Computed values

With SOGGA11, we obtain for MgIn2SnO6 in P-3m1 (remark: doubtful) a harmonic average of the effective mass of holes over crystal directions of 0.939 m0.
Calculations on α-Sn in Fd3̄m (-1% biaxial strain in the (111) plane) with r²SCAN yield an average volume per atom of 34.9 Å^3/atom. Measurements on unstrained Sn (Fd-3m) find a volume of 34.19 Å³/atom (diffraction).
With HSE06, we obtain for IrGaO₄ in Cmmm an average volume per atom of 10.3 Å^3/atom.
With r2SCAN+D4, we obtain for InGaNAs in R3m (-3% biaxial strain in the (0001) plane) a total energy per atom referenced to zero strain of 20.17 meV atom⁻¹ and a mean biaxial stress (tension positive) of -5.805 GPa.
Calculations on ReAlSn in I4mm with WC yield an E_f of -0.04 eV atom⁻¹.
With rev-vdW-DF2, we obtain for NbRuNiCu in P1̄ a density of states within about 0.4 eV of the Fermi energy of 0.429 states/eV per atom.
With LDA, we obtain for Co₃Ga₂B₂ in Cmmm a density of states within about 0.2 eV of the Fermi energy of 0.659 states/eV per atom.
With PET-OMAD-S (machine-learned potential), we obtain for MgO in P6₃/m an average volume per atom of 14.4 Å^3/atom. When MgO (Fm-3m) is measured, the volume is 9.35 Å³/atom (300 K, diffraction).
With PBEsol, we obtain for TiNbAl in P63/mmc (+3.6% shear strain between [11-20] and [1-100]) a density of states within about 0.2 eV of the Fermi energy of 0.473 states/eV per atom, a total energy per atom referenced to zero strain of 5.173 meV atom⁻¹ and a shearing stress (τ) of 2.823 GPa.
With WC, we obtain for Heusler GdPd₂In (-1% biaxial strain in the (001) plane) a magnetic moment of 1.79 μB per atom.
With OFR2, we obtain for AgCu in Pm3̄m an E_f of 0.13 eV atom⁻¹.
With WC, we obtain for TiCr₅ in C2/m (-2.4% biaxial strain in the (010) plane, other dimensions held) a computed bandgap energy of 0.00 eV.